B2 LuAu: theory against experiment

### Volume
| source | value | notes |
|---|---|---|
| DFT-r2SCAN | 21.54 Å³/atom | calculated |
| MS2 | 21.01 Å³/atom | calculated |
| DFT-PBE | 22.1 Å³/atom | calculated |
| MACE-MPA-0 (machine-learned potential) | 22.02 Å³/atom | calculated |
| r²SCAN+rVV10 | 21.13 Å³/atom | calculated |
| PET-OMAD-S (machine-learned potential) | 21.23 Å³/atom | calculated |
| DFT (LDA) | 20.34 Å³/atom | calculated |
| PET-OMat-S (machine-learned potential) | 21.92 Å³/atom | calculated |
| SCAN | 20.83 Å³/atom | calculated |
| PBE+D3(BJ) | 21.29 Å³/atom | calculated |
| WC | 21.11 Å³/atom | calculated |
| LAK | 22.25 Å³/atom | calculated |
| DFT-PBEsol | 21.04 Å³/atom | calculated |
| SevenNet-0 (machine-learned potential) | 22.02 Å³/atom | calculated |
| experiment | 21.35 Å³/atom | diffraction |

### Lattice constant a
| source | value | notes |
|---|---|---|
| DFT-r2SCAN | 3.508 Å | calculated |
| DFT-PBE | 3.537 Å | calculated |
| DFT-PBEsol | 3.478 Å | calculated |
| experiment | 3.495 Å | CsCl type, 298 K |

### Band gap
| source | value | notes |
|---|---|---|
| DFT-PBEsol | 0.00 eV | calculated |
| MS2 | 0.00 eV | calculated |
| RPBE | 0.00 eV | calculated |
| vdW-DF-cx | 0.00 eV | calculated |
| SCAN | 0.00 eV | calculated |
| AM05 | 0.00 eV | calculated |
| r²SCAN+rVV10 | 0.00 eV | calculated |
| WC+SOC | 0.00 eV | calculated |
| revPBE+D3(BJ)+SOC | 0.00 eV | calculated |
| WC | 0.00 eV | calculated |
| DFT-r2SCAN | 0.00 eV | calculated |
| DFT (LDA) | 0.00 eV | calculated |
| LAK | 0.00 eV | calculated |
| DFT-PBE | 0.00 eV | calculated |
| experiment | 0 eV | CsCl type, a metal, no gap |

### Superconducting temperature
| source | value | notes |
|---|---|---|
| anisotropic Eliashberg theory in PBEsol | 0.4 K | calculated |
| isotropic Eliashberg theory in PBEsol | 0.3 K | calculated |
| experiment | 0.35 K | - |
| experiment | 0.37 K | CsCl type |